Compound, Symmetry, System, Method, Volume [Å^3/atom], expt.
hollandite KRu4O8, -, uniaxial strain ε = +1% along [001], PET-OMat-S (machine-learned potential), 12.2, unstrained KRu4O8 (I4/m): volume = 11.75 Å³/atom (diffraction)
Si4Ge3C, P-43m, -, PET-MAD-S 1.6 (machine-learned potential), 18.0, -